Simulation summary

| Compound | Space group | System | measured | Theory | Remark | Result |
|---|---|---|---|---|---|---|
| CdPb3Sn2Se6 | Pm, no. 6 | under 3 GPa pressure | - | PBEsol | - | softest optical mode frequency at q = 0 (negative if unstable) 19.65 cm-1 |
| YPt2Ge2 | I4/mmm, no. 139 | - | - | WC | - | calculated band gap Eg 0.0 eV |
| RbFeF6 | R-3m, no. 166 | - | - | HSE06 | - | calculated band gap Eg 4.0 eV |
| alpha-stannous sulfide | - | biaxial ε∥ = -2.4%, (010) plane | unstrained SnS (Pnma): band gap = 1.1 eV | vdW-DF-cx | doubtful: it relaxed to a cell whose proportions differ from the given one's by over 8% | calculated band gap Eg 0.6 eV |
| Li5AgCu4 | Cmmm, no. 65 | [100] axis strained uniaxially by -2.25% | - | HSE12 | - | calculated band gap Eg 0.0 eV |
| CsBiN | C2/m, no. 12 | - | - | revTPSS | - | D(E) averaged from about 0.4 eV below to about 0.4 eV above EF 0.617 states/eV per atom |
| NiCu3 | P4/mmm, no. 123 | - | - | r2SCAN | - | D(E) averaged from about 0.2 eV below to about 0.2 eV above EF 0.535 states/eV per atom; average vF 5.271 10⁵ m/s; Drude plasma energy ħω_p averaged over directions 6.570 eV; in-plane Drude plasma frequency 6.607 eV; free-carrier plasma energy in the c direction 6.496 eV; direction-averaged ρλ 7.110 10⁻¹⁶ Ω m² |
| Ag3AuSe2 | R-3m, no. 166 | - | - | r2SCAN | - | hole eff. mass (directional harmonic avg.) 0.629 m_e |
| Ba4As2HBr | R-3m, no. 166 | biaxial ε∥ = +3%, (0001) plane | - | HSE06 | - | softest optical mode frequency at q = 0 (negative if unstable) 32.67 cm-1 |
| zinc telluride | P6_422, no. 181 | - | ZnTe (F-43m): volume = 28.08 Å³/atom (diffraction) | WC | - | mean atomic volume 25 Å³ per atom |
| carbon | R-3m, no. 166 | [1-100]–[0001] shear strain: +1.2% | - | r2SCAN+rVV10 | - | average nearest-neighbor distance 1.418 Å; shortest bond length from C to its first coordination sphere 1.418 Å; longest center-to-vertex distance in the C coordination polyhedron 1.418 Å |
| In2Si | I4/mcm | on the lattice of In2Al | - | HSEsol | - | calculated band gap Eg 0.0 eV |